{"formula": "BaNd2ZnS5", "sg": "I4/mcm", "xc": "HSE06", "remark": "4f levels left out", "computed band-gap energy [eV]": 2.07}
{"formula": "Cu2HgSnTe3S", "sg": "Cm", "xc": "HSE06", "computed band-gap energy [eV]": 0.36}
{"formula": "orthorhombic Sc2HfO5", "sg": "Cmc2_1, #36", "xc": "r2SCAN", "ΔEf [eV/atom]": -3.84}
{"formula": "monoclinic CaFeF5", "sg": "P2_1/c, #14", "case": "(10-2) surface", "xc": "r2SCAN", "specific surface energy [J/m2]": 0.46}
{"formula": "monoclinic Ca2Pd2Ga", "sg": "C2/c, #15", "xc": "Meep, on r2SCAN", "WGP extinction ratio at 193 nm [dB]": 7.2, "wire-grid polarizer transmittance at 193 nm [%]": 20}
{"formula": "tetragonal Ba2SrTi2O7", "sg": "I4/mmm, #139", "xc": "HSE06", "computed direct gap Eg^dir [eV]": 3.63, "computed energy gap including spin-orbit interaction [eV]": 3.48, "density [g/cm³]": 5.74, "signed distance to the hull of all other phases (positive above) [meV per atom]": 22}
{"formula": "rhombohedral CuNbO3", "sg": "R3c, #161", "xc": "r2SCAN+U", "modulus of rigidity [GPa]": 42, "elastic modulus (E) [GPa]": 115}
{"formula": "wurtzite magnesium selenide", "xc": "r2SCAN+rVV10", "εs": 6.7}
{"formula": "K2PbBe2F8", "sg": "R-3m", "xc": "r2SCAN+rVV10", "atomic volume [Å3/atom]": 13.0, "lab value": "volume 13.55 Å³/atom (diffraction)"}
{"formula": "SrMn2P2", "sg": "I4/mmm", "case": "temperature: 300", "xc": "HSE06", "four-phonon scattering rate normalized to the total rate for heat-carrying phonons at 300 K (BTE at the HSE06 level) [%]": 16.0, "thermal-conductivity-weighted median phonon mean free path at 300 K from HSE06 BTE calculations [nm]": 8.5}
{"formula": "AgZn3GaS5", "sg": "P1", "xc": "HSE06", "magnetic moment per atom [μ_B/atom]": 0.00}
{"formula": "monoclinic scandium disilicate", "sg": "P2_1/c, #14", "xc": "r2SCAN", "atomic volume [Å3/atom]": 11.4, "lab value": "Sc2Si2O7 (C2/m): volume 11.47 Å³/atom (diffraction)"}
{"formula": "tetragonal YTa2Ga4", "sg": "I4/mmm, #139", "xc": "the Boltzmann equation for a metal (r2SCAN, scaled by Ziman's formula, with PBEsol's spin-orbit correction)", "phonon-limited resistivity at 77 K from the Ziman formula (r2SCAN, including any spin-orbit correction) [μΩ-cm]": 6.05}
{"formula": "monoclinic Sr2Mn3O8", "sg": "C2/m, #12", "xc": "HSE06", "computed band-gap energy [eV]": 3.29}
{"formula": "BaGd2S4", "sg": "Pnma", "xc": "HSE06", "remark": "without scattering by spins", "lattice thermal conductivity along the a axis at 300 K from the Boltzmann transport equation with HSE06 [W/m-K]": 1.74, "lattice thermal conductivity along the b axis at 300 K from the Boltzmann transport equation with HSE06 [W/m-K]": 4.03, "phonon thermal conductivity along c at 300 K from Boltzmann transport calculations with the HSE06 hybrid functional [W/m-K]": 2.10, "Tr(κL)/3 of the isotope-pure crystal at 300 K from the phonon Boltzmann equation with HSE06 [W/m-K]": 2.64, "HSE06 BTE lattice thermal conductivity κL in the best-conducting direction at 300 K [W/m-K]": 4.03}
{"formula": "cubic Zr3Al2O", "sg": "P4_132, #213", "xc": "r2SCAN", "κ-weighted median phonon MFP (r2SCAN, BTE, 600 K) [nm]": 31.1, "4-phonon to total scattering rate ratio for heat-carrying modes (phonon BTE, r2SCAN, 600 K) [%]": 4.0}
{"formula": "orthorhombic Ba2ThO4", "sg": "Pbam, #55", "case": "(010) surface", "xc": "r2SCAN", "specific surface energy [J/m2]": 0.74}
{"formula": "hexagonal zirconium dichloride", "sg": "P6_3/mmc, #194", "xc": "a thermal average over PBEsol's bands (fitted to HSE06's)", "electron conductivity mass m*c from the HSE06 band structure [m_e]": 0.679}
{"formula": "Ba3Ta6Si4O26", "sg": "P-62m", "xc": "HSE06", "magnetic moment per atom [μ_B/atom]": 0.00}
{"formula": "tetragonal ordered Mg0.5Cd0.5GeAs2", "sg": "I-4, #82", "case": "temperature: 300", "xc": "r2SCAN", "lattice contribution to the c-axis thermal conductivity at 300 K from Boltzmann transport theory at the r2SCAN level [W/m-K]": 8.40}
{"formula": "AgZn2GaSe4", "sg": "I-42m", "case": "temperature: 300, mass of: Ag, mass: 63.5", "xc": "Boltzmann equation in r2SCAN, with Ag's mass set to 63.5", "r2SCAN Boltzmann-transport lattice thermal conductivity κ_lat at 300 K, averaged over x, y and z, with the mass of one element artificially changed [W/m-K]": 3.96, "phonon thermal conductivity κph in the highest-κ direction at 300 K, from the Boltzmann equation with r2SCAN and a modified mass for one element [W/m-K]": 4.03, "κ_lat along the lowest-conductivity axis (T = 300 K, BTE, r²SCAN, mass of one atomic species changed) [W/m-K]": 3.82, "κL,max/κL,min at 300 K (r²SCAN, BTE, mass of one element modified)": 1.05, "isotopically pure average lattice thermal conductivity at 300 K (r2SCAN, BTE, one element's mass changed) [W/m-K]": 4.00, "average frequency-normalised phonon broadening at 300 K from Boltzmann transport in r2SCAN with a modified mass for one element [%]": 1.95}
{"formula": "rhombohedral K8As2Te", "sg": "R-3m, #166", "xc": "r2SCAN+rVV10", "bulk elastic modulus [GPa]": 15}
{"formula": "monoclinic ordered Bi2Te0.5S2.5", "sg": "C2/m, #12", "xc": "r2SCAN+rVV10", "magnetic moment per atom [μ_B/atom]": 0.00}
{"formula": "tetragonal ordered HgSn0.5Si0.5As2", "sg": "I-4, #82", "case": "(101) surface", "xc": "r2SCAN", "specific surface energy [J/m2]": 0.54}
{"formula": "orthorhombic CdInAsS", "sg": "Pmn2_1, #31", "case": "(122) surface", "xc": "r2SCAN", "specific surface energy [J/m2]": 0.51}
{"formula": "tetragonal Cu2MgGeTe4", "sg": "I-42m, #121", "xc": "r2SCAN", "maximum directional lattice thermal conductivity at 300 K from the Boltzmann transport equation with r2SCAN [W/m-K]": 6.86}
{"formula": "LaB6", "sg": "Pm-3m", "xc": "r2SCAN, at 300 K with vibrations", "mean atomic volume at T = 300 K (r²SCAN, lattice vibrations included) [Å3/atom]": 10.36, "lab value": "volume 10.26 Å³/atom (diffraction)"}
{"formula": "orthorhombic CN", "sg": "Pnnm, #58", "case": "(130) surface", "xc": "r2SCAN", "specific surface energy [J/m2]": 0.93}
{"formula": "tetragonal YTOS", "sg": "I4/mmm, #139", "xc": "r2SCAN", "bulk elastic modulus [GPa]": 142}
{"formula": "hexagonal ordered In0.25Ga0.75Te", "sg": "P6_3mc, #186", "xc": "AMSET without the carriers' screening of phonons (r2SCAN's bands fitted to HSE06's, with spin-orbit coupling)", "μn at 600 K from AMSET [cm²/Vs]": 109, "(S²σ)_max (n-type, T = 600 K, AMSET) [μW/(cm K²)]": 21.3, "Seebeck coefficient calculated with AMSET at 600 K and an electron concentration of 10¹⁹ cm⁻³ [μV K⁻¹]": -329, "zT_max (n-type, 600 K, assumed κ_lat)": 0.82, "electron drift mobility along the second-best axis at T = 600 K from AMSET [cm²/Vs]": 122, "inverse electron lifetime due to polar phonons in the impurity-free crystal at 600 K [per ps]": 45.2}
{"formula": "cubic boron arsenide", "xc": "PBEsol", "computed band-gap energy [eV]": 1.08, "lab value": "band gap 1.82 eV (zincblende)"}
{"formula": "CuV2O6", "sg": "P-1", "case": "(100) surface", "xc": "r2SCAN+U", "specific surface energy [J/m2]": 0.54}